* alpha-magnesium pyrovanadate: r²SCAN lattice thermal conductivity along a at 300 K by the Boltzmann equation in r2SCAN 6.60 W/(m K), lattice thermal conductivity along b at 300 K by the Boltzmann equation in r2SCAN 7.37 W/(m K), lattice thermal conductivity along c at 300 K by the Boltzmann equation in r2SCAN 6.59 W/(m K), free path beyond which half of the heat is carried at 300 K by the Boltzmann equation in r2SCAN 53.1 nm, mean lattice thermal conductivity with one isotope of each element at 300 K by the Boltzmann equation in r2SCAN 6.95 W/(m K), share of the heat-carrying phonons' scattering that is by four-phonon collisions at 300 K by the Boltzmann equation in r2SCAN 3.9 %
* DyTiFe5Co6 (space group Imm2): r²SCAN bulk modulus 156 GPa
* barium triselenide (space group P-42₁m), temperature: 300, grain: 20: PBEsol lattice thermal conductivity along c at 300 K by the Boltzmann equation in PBEsol 1.12 W/(m K) [experimental value: thermal conductivity 1.07 W/(m K) (polycrystal, 295 K, total thermal conductivity of a semiconductor)]
* Nb2Te2Se (space group C2/m): LDA bulk modulus 87 GPa
* CuHgSe₂ (space group P2₁/c): r²SCAN theoretical band gap 0.00 eV
* Sc2ZnSi2 (space group C2/m): r²SCAN bulk modulus 103 GPa
* (0001)-oriented Mg₄NaP₃ surface (space group R-3m): r2SCAN+rVV10 ionization potential 3.16 eV
* CuLiSr (space group Pnma): r²SCAN spin polarisation of the current, negative for the minority spin 0.00 %, lowest plasma frequency of any direction 3.33 eV, highest plasma frequency of any direction 3.83 eV, resistivity times mean free path 22.2 10⁻¹⁶ Ω m², resistivity times mean free path, along the best axis 19.1 10⁻¹⁶ Ω m², resistivity times mean free path, along the worst axis 24.9 10⁻¹⁶ Ω m²
* Ba3Sr3Bi2N2 (space group P63/mmc): HSE06, with r2SCAN's spin-orbit correction theoretical band gap in the photodiode 1.05 eV
* ordered Ga₀.₅Al₀.₅N (space group P3m1): r²SCAN lattice thermal conductivity in its best direction at 300 K by the Boltzmann equation in r2SCAN 213.34 W/(m K)
* IrO₁₂Sb₆ (space group R-3): HSE06 theoretical band gap 1.30 eV
* Ag₂Au₃Zn₃ (space group Immm): r²SCAN net moment 0.00 μB per atom
* Ga₂O₇Si₂ (space group C2/c), wavelength: 193, thickness: 2000, diameter: 80, bias: 5, gap: HSE06, bands: semilocal: HSE06, with r2SCAN's spin-orbit correction theoretical band gap in the photodiode 6.06 eV
* Ca4Al6O13 (space group I-43m): r²SCAN hydrostatic piezoelectric coefficient 0.0 pC/N, largest piezoelectric shear coefficient 8.6 pC/N, largest coupling of a shear thickness vibration 4.9 %
* CaEuNbO₆Tb (space group P-1): r²SCAN free path beyond which half of the heat is carried at 300 K by the Boltzmann equation in r2SCAN 22.1 nm, share of the heat-carrying phonons' scattering that is by four-phonon collisions at 300 K by the Boltzmann equation in r2SCAN 11.8 %
* Ge₄Mo₃Y₂ (space group P2₁/c): r2SCAN, intrinsic part, bands filled at 300 K spin Hall conductivity in r2SCAN -130 ħ/e S/cm, spin Hall conductivity in r2SCAN with the spin along its own flow 229 ħ/e S/cm
* MnPd₂Sn (space group Fm-3m): r²SCAN shear modulus 36 GPa, Young's modulus 99 GPa
* Au₂BaS₄Sn (space group I222): AMSET without the carriers' screening of phonons (r2SCAN's bands fitted to HSE06's, with spin-orbit coupling) share of polar phonons in the pure crystal's scattering of electrons at 900 K 98 %, ratio of the best axis's peak power factor with electrons at 900 K by AMSET to the worst axis's at that doping 1.6, peak power factor with electrons at 900 K by AMSET along the best axis 2.7 μW/(cm K²), conductivity with 10¹⁹ electrons per cm³ at 900 K by AMSET 12 S/cm, mobility with 10¹⁹ electrons per cm³ at 900 K by AMSET 7 cm²/(V s)
* Ge₂InSb (space group I-42d): HSE06 theoretical band gap 0.00 eV
* F₅ThTl (space group P2₁/c): r2SCAN+rVV10 shear modulus 21 GPa, Young's modulus 56 GPa
* ScTl (space group P4/mmm): r²SCAN shear modulus 32 GPa, Young's modulus 83 GPa
* Ga₂N₂Sr (space group R-3m): r2SCAN's bands fitted to HSE06's (with spin-orbit coupling) band gap of the bands used, in HSE06 with spin-orbit coupling 1.76 eV
* γ-trititanium pentoxide: r2SCAN+U bulk modulus 191 GPa
* CaTe₄Y₂ (space group P2/m): r2SCAN+rVV10 bulk modulus 37 GPa
* BiTe (space group P-3m1): optB86b-vdW net moment 0.00 μB per atom
* CuGaS₄Zn₂ (space group I-42m): r²SCAN mean linear thermal expansion at 300 K in the full quasi-harmonic approximation by r2SCAN 8.6 10⁻⁶/K, share of the positive part of the expansion at 300 K that modes with a negative Grüneisen parameter cancel, by r2SCAN 3 %
* (001)-oriented Ba₁₀Bi₇Nb₃O₃₀ surface (space group P-1): r2SCAN+rVV10 surface energy 0.80 J/m²
* O₈Ti₃Zn₂ (space group P6₃mc), gap: HSE06, wavelength: 450, thickness: 500: r2SCAN with independent particles and HSE06's gap, at long wavelengths long-wave refractive index by independent particles 2.192, long-wave birefringence by independent particles 0.198
* chalcopyrite As₂MgSn (space group I-42d): PBEsol, with the gap widened to HSE06's electronic permittivity with the gap widened to HSE06's 9.6, static permittivity with the gap widened to HSE06's 12.0
* SiTc₂ (space group I4/mmm): r²SCAN rise of the highest Raman-active line for 1% of linear compression 16.9 cm⁻¹
* Hf3TiSn4O12 (space group Pm), (010) surface: r²SCAN surface energy 1.10 J/m²
* AsS₂Sb₂ (space group C2/m): r2SCAN+D4, harmonic lowest optical phonon at Γ (negative if imaginary) by r2SCAN 24 cm⁻¹, highest phonon at Γ without the LO shift by r2SCAN 329 cm⁻¹, lowest phonon among the waves that double the cell (negative if imaginary) by r2SCAN -25 cm⁻¹, most imaginary phonon (negative, or 0 if there is none) by r2SCAN -25 cm⁻¹, top of the phonon spectrum by r2SCAN 356 cm⁻¹